Simulation summary

Within r2SCAN, Pt5HfSi (P4/mmm) is found to have a bulk modulus of 241 GPa.
Interstitial H in KNa2Sb (Fm-3m) was studied in the study of a defect (r2SCAN+rVV10, against HSE06's band edges), where its formation energy of the defect with the Fermi level at mid-gap, under growth conditions that favour it equals 1.59 eV.
TaBiO4 (Pnna) was studied in evGW0, where its calculated band gap equals 4.77 eV. Experimentally, TaBiO4 (phase not stated) has a band gap of 2.7 eV.
Within r2SCAN, AlI3Cl6 (P-1) is found to have a V/N of 41.0 Å³/atom. In the lab, AlI3Cl6 (C2/c) shows a volume of 32.59 Å³/atom (diffraction).
Within r2SCAN+rVV10, Gd2Ni3Si (P63/mmc) is found to have a density ρ of 9.29 g/cm^3, an E_hull (compound itself excluded from the hull) of 16 meV per atom, a cohesive energy per atom of 5.24 eV atom⁻¹ and a DOS at the Fermi level of 0.54 per eV per atom.
Within TASK, rutile SnO2 (P42/mnm) is found to have a calculated offset of the lowest direct gap above the band gap from the TASK meta-GGA of 0.00 eV.
Within r2SCAN+U, brannerite-type ZnV2O6 (C2/m) is found to have a bulk modulus of 63 GPa. Measurements on it find a bulk modulus of 129 GPa (monoclinic ambient phase, 300 K, high-pressure synchrotron powder XRD).
Within r2SCAN+rVV10, Bi8Ga15RuP8 (1 0 -1) (C2) is found to have a γ_surf of 0.79 J m-2.